Crystal; Symmetry; Case; expt.; Theory; Volume [Å³ per atom]
V2RuPt; No. 47; (4+4) SL; -; DFT-r2SCAN; 13.8
Ta4VWMn2; No. 123; (1+1) SL; -; DFT-PBEsol; 15.0
Ca2SnPbAsP; Pm; 2 + 2 superlattice; -; DFT-r2SCAN; 27.3
La2Au2AlInGa4; No. 25; (1+1) SL; -; HISS; 21.2
CaMg2S3; P-3m1; -; -; SCAN; 19.2
AuMnS2; No. 13; -; -; MACE-MPA-0 (machine-learned potential); 18.5
MoP; P-6m2; -; volume = 14.35 Å³/atom (diffraction); SCAN; 14.3
Co4LiGaGe2; No. 123; (1+1) SL; -; DFT-r2SCAN; 11.2
Mo2IrCo; No. 139; -; -; PET-OMat-S (machine-learned potential); 14.0
ordered TiSe0.5S0.5; No. 187; (2+2) SL; -; GFN1-xTB (tight binding); 16.9
MnRhCoAl; No. 216; -; -; DFT (LDA); 11.9
NiCuSn4; No. 123; -; -; DFT-r2SCAN; 21.1
NiAs-type magnesium telluride; -; -; MgTe (P63mc): volume = 33.00 Å³/atom (diffraction); PET-OMat-S (machine-learned potential); 26.7
BaMgCoGa2; No. 123; -; -; SOGGA; 20.9
ordered Pd2Te0.5S0.5; No. 164; (2+2) SL; -; PET-MAD-S 1.6 (machine-learned potential); 17.8
Hf2RuRh; No. 123; (4+4) SL; -; DFT-PBEsol; 16.8
Sr3Ca3Sn2O; No. 164; (2+2) SL; -; DFT-PBEsol; 28.2
Hf4Os2Al3In3; No. 187; (1+1) SL; -; HISS; 18.1
SrAgAu4; No. 187; -; -; DFT-r2SCAN; 21.3
Zn4S2TeSe; P2221; 2 + 2 superlattice; -; DFT-PBEsol; 21.9
Sc2SbS; R-3m; -; -; PET-OMat-S (machine-learned potential); 21.4
TiWMn; No. 107; -; -; DFT-r2SCAN; 14.0
YCu3AsP; No. 164; (2+2) SL; -; DFT (LDA); 14.7
InAg3Sb; Pmmn; -; -; DFT-r2SCAN; 21.0